## IrSn (space group Cmcm)
PET-MAD-S 1.6 (machine-learned potential) results
volume: 19.4 A^3/atom
lab value: IrSn (P63/mmc): volume 19.05 Å³/atom (diffraction)

## Hf₃N₄ (space group R3̄m)
DFT-PBEsol results
volume: 11.8 A^3/atom
lab value: Hf3N4 (I-43d): volume 10.75 Å³/atom (diffraction)

## BaPtGaSn₂ (space group I4mm)
DFT (r2SCAN) results
volume: 25.2 A^3/atom

## ordered GeS₀.₅Se₀.₅ (space group I4₁/amd)
DFT-PBEsol results
volume: 20.3 A^3/atom

## ScSnTe₃ (space group P3̄1m)
HSE06+D3(BJ) results
volume: 31.1 A^3/atom

## γ'-MoC (space group P6₃/mmc)
DFT-PBEsol results
volume: 10.2 A^3/atom

## TiCoCuGa (space group F4̄3m), P = 4 GPa
DFT (r2SCAN) results
volume: 12.4 A^3/atom

## KNaLiP (space group R3m)
DFT-PBEsol results
volume: 25.6 A^3/atom

## In2GaAlP4 (space group I-4)
DFT (LDA) results
volume: 22.2 A^3/atom

## ordered PbSe₀.₂Te₀.₈ (space group R3m)
DFT-PBEsol results
volume: 42.0 A^3/atom

## NaAg₄Br₅ (space group I4/mmm), biaxially strained by +1.6% in the (001) plane
DFT-PBEsol results
volume: 23.7 A^3/atom

## ordered ZrS₀.₅Se₀.₅Te (space group P3m1)
optB88-vdW results
volume: 27.8 A^3/atom

## Ni₈Li₃Cu (space group P3̄m1)
hybrid DFT (HSE06) results
remark: doubtful
volume: 11.5 A^3/atom

## TiNb₄AlC₂ (space group P6̄m2)
DFT-PBEsol results
volume: 14.6 A^3/atom

## Ge₄Si₃C (space group Pm), biaxially strained by -1.2% in the (100) plane
HSE12 results
volume: 18.2 A^3/atom

## Mg₂Mn₃O₈ (space group P6₃mc)
r²SCAN0 results
volume: 9.9 A^3/atom